Simulation summary

Q: What does Stillinger-Weber (force field) give for Hg2Cd3Se3TeS (Cm)?
A: The volume is 28.4 Å³ per atom.

Q: What does rVV10 give for C34H20F4O2 (P-1) (at 1.5 GPa)?
A: The volume is 9.0 Å³ per atom.
When C34H20F4O2 (P-1) at ambient pressure is measured, the volume is 10.09 Å³/atom (93 K, diffraction).

Q: What does r²SCAN+rVV10 give for Pb3SiC6 (R3m)?
A: The volume is 14.7 Å³ per atom.

Q: What does rVV10 give for C3H6MoN2O6 (P2_1/m) (4.5 GPa)?
A: The volume is 9.0 Å³ per atom.
Experiment gives C3H6MoN2O6 (P21/m) at ambient pressure a volume of 10.82 Å³/atom (173 K, diffraction).

Q: What does r²SCAN give for GaCsSe3 (Cc)?
A: The volume is 34.2 Å³ per atom.
When GaCsSe3 (P21/c) is measured, the volume is 32.34 Å³/atom (diffraction).

Q: What does r²SCAN give for BiAu2Cs4P (Amm2)?
A: The volume is 40.1 Å³ per atom.

Q: What does LDA give for TaKSe2 (P6_3/mmc)?
A: The volume is 21.3 Å³ per atom.

Q: What does LDA give for Ti5WZn2 (I4/mmm)?
A: The volume is 14.9 Å³ per atom.